crystal; space group; system; method; volume [Å^3/atom]; measured
Ti7TcO8(SO4)8; P1; -; r²SCAN; 13.2; -
SrAu9Zn2; I41/amd; -; r²SCAN; 18.9; -
Ba3In2O6; I4/mmm; -; r2SCAN+rVV10; 17.2; volume 17.29 Å³/atom (diffraction)
Hf2Co2Zn; Immm; -; r²SCAN; 15.4; -
Zr2Co12P7; P-6; -; r²SCAN; 11.4; -
rutile-type zirconia; P42/mnm; -; r2SCAN+rVV10; 12.8; ZrO2 (P21/c): volume 11.72 Å³/atom (diffraction)
Ca5Ga2Bi6; Pbam; -; r2SCAN+rVV10; 30.3; -
Cu4ZrTe4; I-42m; -; r²SCAN; 24.9; -
B2 nickel monoaluminide; -; -; r²SCAN; 11.7; volume 11.96 Å³/atom (diffraction)
Sr16HfGe7O32; P1; no spin; r2SCANh; 15.1; -
ZrTa5C5; Cm; -; r²SCAN; 12.3; -
Zn2SnSiN4; Pmn21; -; r²SCAN; 11.7; -